CrPt7 (I4/mmm), -1.5% uniaxial deformation along [001]; PBEsol; volume: 14.6 Å^3/atom
AsS (C2/c), at 3 GPa; rev-vdW-DF2; volume: 21.5 Å^3/atom; vs observed: AsS (C2/c) at ambient pressure: volume = 25.07 Å³/atom (diffraction)
Gd4SnPTe2 (P2/m), P2/m chemical order, 46% hetero-pairs; PET-OMat-S (machine-learned potential); volume: 29.1 Å^3/atom
InSbTe3 (Cmc21); rev-vdW-DF2; volume: 32.6 Å^3/atom
In3AlAs2Sb2 (P-4m2), +2.4% uniaxial strain along [100]; MACE-MPA-0+D3(BJ) (machine-learned potential); volume: 30.0 Å^3/atom
UNiAs2 (P4/nmm); PBEsol (remark: not the ground state); volume: 17.0 Å^3/atom
RuCo5 (Cmmm); PBEsol; volume: 10.7 Å^3/atom
cinnabar-type HgSe (P3221), at 2 GPa; PET-MAD-S 1.6+D3(BJ) (machine-learned potential); volume: 25.1 Å^3/atom; vs observed: HgSe (F-43m) at ambient pressure: volume = 28.15 Å³/atom (diffraction)